Simulation summary

Experiment gives C32H22CuN8O4S4 (P1) at ambient pressure a volume of 11.68 Å³/atom (293 K, diffraction). Calculations on C32H22CuN8O4S4 in P1 (at 2 GPa) with rVV10 yield a cell volume per atom of 10.1 Å³ per atom.
Calculations on Ru3WTi2Ta2 in P4mm with rMS-RPBEl yield a cell volume per atom of 15.4 Å³ per atom.
Calculations on ZnPt2Si2 in C2/m with vdW-DF2 yield a cell volume per atom of 18.0 Å³ per atom.
Calculations on ZrMnGe in I4/mmm (+2.25% uniaxial strain along [001]) with SevenNet-l3i5 (machine-learned potential) yield a cell volume per atom of 16.7 Å³ per atom.
With HSE, we obtain for La4GeSi3 in Pmm2 (+1.5% biaxial strain in the (001) plane) a cell volume per atom of 26.6 Å³ per atom.
Calculations on Ag2CuAsO4 in P1 with HSE yield a cell volume per atom of 14.1 Å³ per atom.
In experiments on CS14 (R-3m) at ambient pressure, the volume is 25.30 Å³/atom (diffraction). Calculations on CS14 in R-3m (at 1.5 GPa) with r2SCAN+D4 yield a cell volume per atom of 23.4 Å³ per atom.
With HSE, we obtain for HgAu4Hf in C2/m a cell volume per atom of 18.8 Å³ per atom.
Calculations on SrPdBi2O6 in R3 with vdW-DF2 yield a cell volume per atom of 16.3 Å³ per atom.
With r²SCAN, we obtain for CoRu5Nb2 in Pmmm a cell volume per atom of 14.1 Å³ per atom.
With PET-OMat-S (machine-learned potential), we obtain for AlGa2PAs2 in P3m1 (at 3 GPa) a cell volume per atom of 21.8 Å³ per atom.
Calculations on Hf2NbO6 in P42/mnm with GGA-PBEsol yield a cell volume per atom of 12.1 Å³ per atom.
With PET-OMat-S (machine-learned potential), we obtain for Hf5Ge3 in P63/mcm a cell volume per atom of 19.2 Å³ per atom.
Calculations on RhLi3H6 in C2/m with GGA-PBEsol yield a cell volume per atom of 7.7 Å³ per atom.
Calculations on C10H12Cl2AgN4O2 in P-1 with HSE06+D3(BJ) yield a cell volume per atom of 10.6 Å³ per atom.
As measured, Pt3Mn (Pm-3m) has a volume of 14.83 Å³/atom (diffraction). With BEEF-vdW, we obtain for L12 Pt3Mn in Pm-3m (spins parallel) a cell volume per atom of 15.5 Å³ per atom.
When unstrained WNiO4 (P2/c) is measured, the volume is 10.65 Å³/atom (diffraction). With r²SCAN, we obtain for WNiO4 in P2/c (+1.5% uniaxial strain along [010]) a cell volume per atom of 10.7 Å³ per atom.
Calculations on In2Au3PdCa2 in P3m1 (at 4 GPa) with PBEsol+SOC yield a cell volume per atom of 20.2 Å³ per atom.
Calculations on Pd3CoY2 in R-3m with GGA-PBEsol yield a cell volume per atom of 17.3 Å³ per atom.
Calculations on Pt2TiZrSi2 in R3m with DFT-LDA yield a cell volume per atom of 17.3 Å³ per atom.
With GGA-PBEsol, we obtain for Zr5PtFe4 in P4/mmm (spins alternating (110) planes) a cell volume per atom of 15.8 Å³ per atom.
Calculations on OsKO3 in Pm-3m with GGA-PBEsol yield a cell volume per atom of 11.6 Å³ per atom.
With GFN1-xTB (tight binding), we obtain for CdPb4Se5 in I4/mmm (-1% biaxial strain in the (110) plane) a cell volume per atom of 25.5 Å³ per atom.
With r²SCAN, we obtain for InAu4Sb3 in Cmmm (+1.5% biaxial strain in the (010) plane) a cell volume per atom of 23.5 Å³ per atom.
With SevenNet-l3i5 (machine-learned potential), we obtain for Fe4ReV5 in P4/mmm a cell volume per atom of 12.4 Å³ per atom.
Calculations on Mo4WC3 in I4/mcm with GGA-PBEsol yield a cell volume per atom of 11.4 Å³ per atom.
With HSE, we obtain for PdSrSb3 in I4mm a cell volume per atom of 27.2 Å³ per atom.
With GGA-PBEsol, we obtain for InGaY2N4 in Cmmm a cell volume per atom of 13.2 Å³ per atom.
In the lab, Ta (Im-3m) shows a volume of 18.06 Å³/atom (diffraction). Calculations on Ta in Im-3m with DFT-LDA yield a cell volume per atom of 17.2 Å³ per atom.
Calculations on CrRu3 in Pmm2 with MACE-MPA-0 (machine-learned potential) yield a cell volume per atom of 13.5 Å³ per atom.
Calculations on Zn2MgSe3 in I-4m2 with GGA-PBEsol yield a cell volume per atom of 23.6 Å³ per atom.
In the lab, C6H4F8N2O6 (P-1) shows a volume of 11.69 Å³/atom (293 K, diffraction). With r2SCAN+D3(BJ), we obtain for C6H4F8N2O6 in P-1 a cell volume per atom of 10.5 Å³ per atom.